First-principles data

| Crystal | Symmetry | System | Method | Remark | Result | experiment |
|---|---|---|---|---|---|---|
| monoclinic K2LaYO4 | No. 10 | - | PBEsol | - | formation energy -2.7 eV per atom | - |
| tetragonal AgCu8 | No. 139 | (001) in-plane biaxial strain of +2.4% | r²SCAN | doubtful: the k-mesh, or the interpolation on it, may be too coarse | density of states within about 0.2 eV of the Fermi level 0.284 states/eV per atom | - |
| monoclinic CsSnF2Br | No. 8 | uniaxial strain ε = +1.5% along [010] | PBEsol | - | calculated band gap 2.9 eV | - |
| ScHfIrAg | F-43m | - | HSE06 | without LO-TO splitting | highest zone-center phonon 230 cm⁻¹ | - |
| ScInAl2O6 | P-3m1 | at 4 GPa | HSE06 | - | lattice constant a 3.219 Å; lattice constant c 11.60 Å; density 4.941 g/cm³; mean distance to the nearest neighbour 1.910 Å; shortest distance from Al to its first shell of neighbours 1.845 Å; longest distance from Al to its first shell of neighbours 1.869 Å | - |
| tetragonal Sm2ZnGa | No. 123 | - | PBEsol | - | lowest optical phonon at the zone centre (negative if imaginary) 79.48 cm⁻¹ | - |
| monoclinic Li2Ga2Se3Te | No. 5 | - | r²SCAN | - | calculated band gap 2.5 eV | - |
| MgZnHf4In6 | C2/m | - | optPBE-vdW | - | formation energy -0.1 eV per atom | - |
| rhombohedral CaIn2PbI6 | No. 146 | - | PBEsol | - | bulk modulus 18 GPa | - |
| Fe2Pd3Zn | P4/mmm | - | HSE06 | - | volume 14 Å³ per atom | - |
| orthorhombic lithium oxide | No. 62 | uniaxial strain ε = -0.5% along [010] | r2SCAN+D4 | without LO-TO splitting | highest zone-center phonon 694 cm⁻¹ | unstrained Li2O (antifluorite, Fm-3m): highest zone-centre phonon 520 cm⁻¹ (powder, Raman spectroscopy) |
| L12 PtPd3 | - | - | r2SCAN+SOC | - | density of states within about 0.2 eV of the Fermi level 1.732 states/eV per atom; mean Fermi velocity 2.584 10⁵ m/s | - |
| trigonal MnSnTaS6 | No. 156 | - | LDA | - | magnetic moment 0.3 μB per atom | - |
| hexagonal Nb2AuC | No. 194 | - | PET-OMAD-S (machine-learned potential) | - | volume 15 Å³ per atom | - |
| tetragonal HfOSe | No. 129 | - | r²SCAN | - | lowest optical phonon at the zone centre (negative if imaginary) 114.5 cm⁻¹; mean lattice thermal conductivity at 300 K 8.278 W/(m K); lattice thermal conductivity across the c axis at 300 K 10.53 W/(m K); lattice thermal conductivity along the c axis at 300 K 3.765 W/(m K); mean lattice thermal conductivity at 300 K with a single isotope of each element 8.474 W/(m K) | - |
| LaAuO2 | R-3m | +0.5% biaxial strain in the (0001) plane | BLYP | without LO-TO splitting | highest zone-center phonon 571 cm⁻¹ | - |
| rhombohedral Li3AuCl4 | No. 160 | - | PBEsol | - | formation energy -1.4 eV per atom | - |
| orthorhombic CsKPdCl4 | No. 47 | - | LAK | doubtful: it includes the strain energy of another functional's geometry | formation energy -1.7 eV per atom | - |
| trigonal Pt2SeS3 | No. 164 | - | rVV10 | - | formation energy -0.4 eV per atom | - |
| hexagonal Na3Sr3AsSb2 | No. 189 | external pressure of 6 GPa | vdW-DF2 | without LO-TO splitting | highest zone-center phonon 225 cm⁻¹ | - |
| tetragonal Hf3Si2 | No. 127 | (001) in-plane biaxial strain of -0.5% | revTPSS | - | calculated band gap 0.0 eV | - |
| AuCu2Sn | P3m1 | - | HSE06 | doubtful: it includes the strain energy of another functional's geometry | formation energy 0.2 eV per atom | - |
| YZrIn4 | F-43m | - | r²SCAN | - | formation energy -0.3 eV per atom | - |
| rhombohedral aluminum nitride | No. 160 | uniaxial strain ε = +0.8% along [0001] | PET-OMat-S (machine-learned potential) | - | volume 11 Å³ per atom | unstrained AlN (P63mc): volume 10.43 Å³/atom (diffraction) |